Computed values

Pd2 Y1 Zn3 (P6/mmm), using the YPd<sub>2</sub>Al<sub>3</sub> cell parameters | DFT-PBEsol | density of states within about 0.2 eV of the Fermi level: 0.586 states/eV per atom
Ag2 Al6 Mo1 Ni1 (Amm2), at p = 3 GPa | DFT-PBEsol | density of states within about 0.2 eV of the Fermi level: 0.332 states/eV per atom
Ag1 Mn1 Te4 Tl2 (I-42m) | DFT-r2SCAN | density of states within about 0.2 eV of the Fermi level: 0.368 states/eV per atom | spin polarisation near the Fermi level: -60.74 % | shear modulus (Hill average): 8.30 GPa | Young's modulus (Hill average): 22.96 GPa | elastic constant C11: 43.38 GPa | elastic constant C12: 28.76 GPa
Al2 Ir3 Mn1 (P-3m1) | DFT (LDA) | density of states within about 0.2 eV of the Fermi level: 0.350 states/eV per atom | spin polarisation near the Fermi level: 95.10 % | largest spin moment on one atom: 3.183 μB | magnetocrystalline anisotropy (positive for an easy axis): 0.248 meV/atom | magnetocrystalline anisotropy per volume (positive for an easy axis): 3.027 MJ/m³ | orbital moment of the most magnetic element: 0.096 μB
Al1 Cu2 Ga1 Ni2 Ru2 (P4mm) | PBEsol+SOC | density of states within about 0.2 eV of the Fermi level: 0.997 states/eV per atom
Ca6 O1 Tl2 (Fm-3m) | DFT-r2SCAN | density of states within about 0.2 eV of the Fermi level: 1.002 states/eV per atom | elastic constant C11: 27.18 GPa | elastic constant C12: 41.67 GPa | elastic constant C44: 34.55 GPa
As1 Cd1 Sb1 (P3m1) | DFT (LDA) | density of states within about 0.2 eV of the Fermi level: 0.365 states/eV per atom | shear modulus (Hill average): 30.41 GPa | Young's modulus (Hill average): 79.84 GPa | elastic constant C11: 113.6 GPa | elastic constant C12: 38.75 GPa | elastic constant C13: 60.42 GPa
Zr2RuGe2 (P4/mbm) | LDA (VWN) | density of states within about 0.2 eV of the Fermi level: 0.343 states/eV per atom
Ir2 La2 Li1 Mg1 Si4 (C222) | DFT-HSE06 | density of states within about 0.2 eV of the Fermi level: 0.485 states/eV per atom
Bi3 Ni1 Pt1 (P2<sub>1</sub>/m), at p = 4 GPa | DFT-PBEsol | density of states within about 0.2 eV of the Fermi level: 0.471 states/eV per atom
Ir5 Ni3 (Cmmm) | DFT-r2SCAN | density of states within about 0.2 eV of the Fermi level: 1.531 states/eV per atom
Ag5PdSn2 (R3m) | MS-PBEl | density of states within about 0.2 eV of the Fermi level: 0.290 states/eV per atom
As2 Fe1 Hf4 Zr2 (Amm2), -1% uniaxial strain parallel to [010] | DFT (LDA) | density of states within about 0.2 eV of the Fermi level: 0.917 states/eV per atom
Bi1 Sb1 Sc2 (R-3m) | DFT-PBEsol | density of states within about 0.2 eV of the Fermi level: 0.199 states/eV per atom | mean Fermi velocity: 6.601 10⁵ m/s | shear modulus (Hill average): 34.11 GPa | Young's modulus (Hill average): 87.73 GPa | elastic constant C11: 111.7 GPa | elastic constant C12: 39.28 GPa
fct FePt | DFT (LDA) | density of states within about 0.2 eV of the Fermi level: 0.738 states/eV per atom | mean Fermi velocity: 4.552 10⁵ m/s | spin polarisation near the Fermi level: -13.65 % | largest spin moment on one atom: 2.641 μB | magnetocrystalline anisotropy (positive for an easy axis): 1.715 meV/atom | magnetocrystalline anisotropy per volume (positive for an easy axis): 21.16 MJ/m³; vs experimental value: ordered moment 2.8 μB (for Fe, by neutron diffraction, on a bulk sample); FePt (L1_0, P4/mmm): magnetic anisotropy constant 6.6 MJ/m³ (uniaxial Ku)
Cr2 Nb6 Sn1 (Imm2), under biaxial strain of +3% in the (001) plane, other dimensions fixed | WC | density of states within about 0.2 eV of the Fermi level: 1.113 states/eV per atom
TiNiGeSi (Pmn21) | MS2 | density of states within about 0.2 eV of the Fermi level: 0.285 states/eV per atom
Co2 Ge1 Pt1 Si2 (Amm2) | DFT-PBEsol | density of states within about 0.2 eV of the Fermi level: 0.532 states/eV per atom
Mo2 Te6 W1 (C2/m) | optB88-vdW (remark: doubtful: the average over energy may be far from the value at the Fermi level itself, and can even change the other way) | density of states within about 0.2 eV of the Fermi level: 0.548 states/eV per atom
B4 Ir2 Ti1 (Immm), using the TiCo<sub>2</sub>B<sub>4</sub> cell parameters | MS-PBEl | density of states within about 0.2 eV of the Fermi level: 0.384 states/eV per atom
Ti2 Tl3 (Fdd2), shear strain of +2.4% between the [001] and [010] directions | DFT-r2SCAN | density of states within about 0.2 eV of the Fermi level: 0.649 states/eV per atom | energy relative to the unstrained cell: 1.313 meV/atom | shear stress: 0.813 GPa
Hf1 Nb1 Pb1 Ti1 (P4mm) | DFT-PBEsol | density of states within about 0.2 eV of the Fermi level: 0.703 states/eV per atom | mean Fermi velocity: 3.744 10⁵ m/s | shear modulus (Hill average): 52.27 GPa | Young's modulus (Hill average): 137.1 GPa | elastic constant C11: 177.5 GPa | elastic constant C12: 106.8 GPa
Co5 Ni3 (Cmmm) | MN15-L | density of states within about 0.2 eV of the Fermi level: 0.896 states/eV per atom | spin polarisation near the Fermi level: -73.23 % | largest spin moment on one atom: 2.066 μB
Co1 Fe3 Si4 (R3) | DFT-r2SCAN | density of states within about 0.2 eV of the Fermi level: 0.403 states/eV per atom | spin polarisation near the Fermi level: -68.09 % | largest spin moment on one atom: 1.161 μB
O5 Ti4 (I4/m) | GFN1-xTB (tight binding) | density of states within about 0.2 eV of the Fermi level: 2.257 states/eV per atom
Co2AlSi2 (P-3m1), +2.25% shear strain between [1-100] and [11-20] | DFT-PBEsol | density of states within about 0.2 eV of the Fermi level: 0.294 states/eV per atom | energy relative to the unstrained cell: 2.215 meV/atom | shear stress: 2.613 GPa
Ga1 Ni1 Sc1 (P-62m), +3% uniaxial strain parallel to [1-100] | DFT-r2SCAN | density of states within about 0.2 eV of the Fermi level: 0.723 states/eV per atom | uniaxial stress, positive in tension: 3.311 GPa
cubic Laves phase CaPt<sub>2</sub> | BLYP | density of states within about 0.2 eV of the Fermi level: 0.675 states/eV per atom
C1 Pb1 V3 (Cmcm) | DFT-r2SCAN | density of states within about 0.2 eV of the Fermi level: 0.608 states/eV per atom
Fe1 Ge4 Ni1 Y2 (Amm2) | DFT (LDA) | density of states within about 0.2 eV of the Fermi level: 0.643 states/eV per atom
Ge2 Sc1 (Cmcm), shear strain of +1.12% between the [100] and [001] directions | DFT-PBEsol | density of states within about 0.2 eV of the Fermi level: 0.381 states/eV per atom | energy relative to the unstrained cell: 0.682 meV/atom | shear stress: 1.082 GPa
Ag4 Al1 Mg5 (P4/mmm) | DFT-HSE06 | density of states within about 0.2 eV of the Fermi level: 0.255 states/eV per atom